Li2BaMg2Si2 (R-3m), (10-10) facet, t_film = 3.9 Å by PBEsol => workfunction 2.55 eV
Sr4Zn3F14 (P-62m) by HSE06 => calculated widest DOS gap near the Fermi level E_F 7.337 eV, calculated gap between the highest occupied and lowest unoccupied levels 7.337 eV
Al2VO5 (Cmcm), (001) facet, t_film = 9.6 Å by r2SCAN+D3(BJ)-ATM => ionization energy 5.70 eV
Ca2La3Sn3 (P63/mcm), neutral H interstitial (H_i), 32-atom cell, μ_i = μ_i(pure element) by PBEsol => formation energy E_f -0.97 eV
LaPt2B2C (I4/mmm), (100) facet, t_film = 5.8 Å by PBEsol => workfunction 4.19 eV
L12 MnNi3 (Pm-3m), Ge replacing Ni (Ge_Ni), 1 of 24 replaced by TM (remark: doubtful: it includes the strain energy of another functional's geometry) => substitution energy E_sub -1.04 eV
Ba2Pb4HfO8 (I4/mmm) by r2SCAN => cell volume per atom 18.9 Å³ per atom
LuPd2Si (Pnma), (100) facet, t_film = 10.7 Å by r2SCAN => average nearest-neighbor distance 2.542 angstrom, z_max − z_min of the slab's atomic positions 9.387 angstrom, minimum nearest-neighbour distance 2.398 angstrom
Sc3IrRhCu (C2/m) by r2SCAN => D(E) averaged from about 0.4 eV below to about 0.4 eV above E_F 0.522 states/eV per atom, mixing energy relative to Sc3Ir2Cu and Sc3Rh2Cu in the Cmmm structure -4.780 meV/atom
YLuNi2In4 (Amm2) by BLYP => cell volume per atom 21.7 Å³ per atom
Mn2FeAs (F-43m) by PBEsol => D(E) averaged from about 0.4 eV below to about 0.4 eV above E_F 0.755 states/eV per atom, near-E_F spin polarization 75.50 %, highest spin magnetic moment among all atomic sites 2.616 μB
ScIn7N8 (C2/m), C substituting for N (site 1 of 4), 1 in 16 by MACE-MPA-0 (machine-learned potential) => substitution energy E_sub 2.33 eV
CrRh2Te4 (C2/m), (110) facet, t_film = 11.3 Å by HISS (remark: doubtful: this k-mesh is coarse for a metal) => workfunction 5.22 eV
Ta5Mo4Pt (P4/mmm), (110) facet, t_film = 4.6 Å by HSE06 => calculated band gap 0.00 eV
NiCu (Pnma), (100) facet, t_film = 10.5 Å by r2SCAN (remark: doubtful) => surface energy per unit area 2.10 J m-2
Zr5Se4 (I4/m), (001) facet, t_film = 3.6 Å by HSE06 => calculated minimum vertical band gap 0.351 eV
Ti5Se4 (I4/m), Li replacing Ti (Li_Ti) (12-fold site), 6.67% Li doping by r2SCAN => a 9.622 angstrom, lattice parameter c 3.537 angstrom, mean distance between the dopant and its 12 nearest neighbours 2.781 angstrom, change in average atomic volume -0.048 %
Nb5S2 (P-1), neutral S interstitial, 28-atom cell, S-rich by PBEsol => formation energy E_f -0.52 eV
LaMnAl3 (Pm-3m), neutral N interstitial (N_i), 40-atom cell, μ_i = μ_i(pure element) by N12 => formation energy E_f -0.24 eV
Cd5ZnO6 (C2/m), Bi substituting for Cd (site 2 of 3), 20% Bi by PBEsol => calculated widest DOS gap near the Fermi level E_F 1.261 eV, calculated gap between the highest occupied and lowest unoccupied levels 0.000 eV [experiment: Cd5ZnO6 (alloy, Fm-3m): band gap = 1.09 eV (film, ARPES)]
MnNi3Se4 (P-43m) by MACE-MPA-0 (machine-learned potential) => longitudinal wave speed c_L in a polycrystal 3.451 km/s, shear sound speed (polycrystalline) 1.800 km/s, Debye temperature Θ_D from the average sound velocity 223.0 K
GeSi2 (Pm) by r2SCAN => a 6.753 angstrom, cell length b 3.900 angstrom, lattice parameter c 9.535 angstrom
zircon GdVO4 by HISS => calculated widest DOS gap near the Fermi level E_F 5.163 eV, calculated gap between the highest occupied and lowest unoccupied levels 5.163 eV, highest spin magnetic moment among all atomic sites 6.939 μB
W3ReS4Se4 (Pmm2) by vdW-DF-C09 => D(E) averaged from about 0.4 eV below to about 0.4 eV above E_F 0.231 states/eV per atom
Rh, (0001) slab, approximately 13 Å thick, with Pd on the outermost Rh sites by r2SCAN => workfunction 5.07 eV
Ag2Cu3 (R-3m) by HSE06 => calculated band gap 0.00 eV
AgIn3As2S2 (P-4m2) by PBEsol => calculated gap between the highest occupied and lowest unoccupied levels 0.000 eV
CoRh3Te4Br4 (R3m) by rVV10 => enthalpy of formation -0.49 eV/atom
Cd3ZnS3Se (Cm), (010) surface, 4.1 Å film by HSE06 => average nearest-neighbor distance 2.380 angstrom, z_max − z_min of the slab's atomic positions 2.756 angstrom, minimum nearest-neighbour distance 2.260 angstrom
MgTiF6 (Fm-3m), Au replacing Mg (Au_Mg), 1 of 8 replaced by r2SCAN+D3(BJ)-ATM => total spin moment m_s of the cell 1 μB, highest spin magnetic moment among all atomic sites 0.658 μB
VNbCSn (P-6m2), neutral Nb-site vacancy (v_Nb), 32-atom cell, μ_i = μ_i(pure element) by rev-vdW-DF2 (remark: doubtful: it includes the strain energy of another functional's geometry) => formation energy E_f 2.87 eV
Al5InAs6 (P31m) by HSE06 => bulk modulus 73 GPa